Compound & Space group & System & Method & Remark & Result & experiment \\
\hline
TaNb5C6 & R32 & -1.5% biaxial strain in the (0001) plane & PET-MAD-S 1.6 (machine-learned potential) & - & cell volume per atom 12.7 Å³/atom & - \\
monoclinic Ru3OsTe4Se4 & No. 12 & uniaxially strained by +1.5% along [100] & DFT-r2SCAN & - & calculated energy gap 0.00 eV & - \\
tetragonal Mn2Co3Ni5 & No. 123 & - & DFT-PBEsol & - & formation energy 0.03 eV/atom & - \\
orthorhombic Zr4AlCN4 & No. 44 & - & DFT-r2SCAN & - & calculated energy gap 0.00 eV & - \\
monoclinic LiCdI3 & No. 12 & uniaxially strained by +0.8% along [100] & HSE06+D3 & - & calculated lowest direct band-gap energy E_dir 3.639 eV & - \\
monoclinic LiFeBr2I2 & No. 5 & +1.5% equibiaxial strain in (001) & WC & - & net spin moment 0.00 Bohr magnetons per atom & - \\
cubic CuInSn & No. 216 & uniaxially strained by +1% along [100] & DFT-PBEsol & - & mean density of states in a window of roughly ±0.2 eV centred on EF 0.363 states/eV per atom; avg. Fermi velocity vF 11.67 10⁵ m/s; E_strained − E_unstrained 0.294 meV atom⁻¹; uniaxial normal stress (compression negative) 0.516 GPa & - \\
V3Hf2Ta3C8 & P2/m & - & DFT-r2SCAN & - & formation energy -0.75 eV/atom & - \\
hexagonal CoCN2 (cobalt cyanamide) & No. 194 & - & CHGNet 0.3.0 (machine-learned potential) & - & cell volume per atom 10.0 Å³/atom & - \\
trigonal Mo3S4Te2 & No. 164 & - & rev-vdW-DF2 & - & mean density of states in a window of roughly ±0.2 eV centred on EF 0.374 states/eV per atom & - \\
tetragonal RhPt5Al4 & No. 123 & - & DFT-PBEsol & - & elastic modulus C44 87.69 GPa; Poisson's ratio (Hill) 0.378; aggregate compressional wave velocity VP 4.618 km s⁻¹; isotropic aggregate VS 2.044 km s⁻¹; θD from elastic constants 283.3 K & - \\
monoclinic S (elemental sulfur) & No. 14 & 2 GPa & B1WC & - & calculated energy gap 3.08 eV & S (Fddd) at ambient pressure: band gap = 2.65 eV (direct) \\
rocksalt gallium monotelluride & - & - & WC & - & cell volume per atom 25.2 Å³/atom & GaTe (C2/m): volume = 29.94 Å³/atom (diffraction) \\
hexagonal Zr2Si (dizirconium silicide) & No. 189 & - & RPA@r²SCAN & - & energy per atom referenced to the P4/nmm structure -73.77 meV atom⁻¹ & - \\
KAlBiH & P3m1 & - & PET-OMat-S (machine-learned potential) & - & elastic modulus C44 11.21 GPa; Poisson's ratio (Hill) 0.245; aggregate compressional wave velocity VP 2.928 km s⁻¹; isotropic aggregate VS 1.702 km s⁻¹; θD from elastic constants 186.2 K & - \\
cubic MgNbRuAl & No. 216 & - & DFT-HSE06 & doubtful & hole eff. mass (directional harmonic avg.) 0.531 mₑ & - \\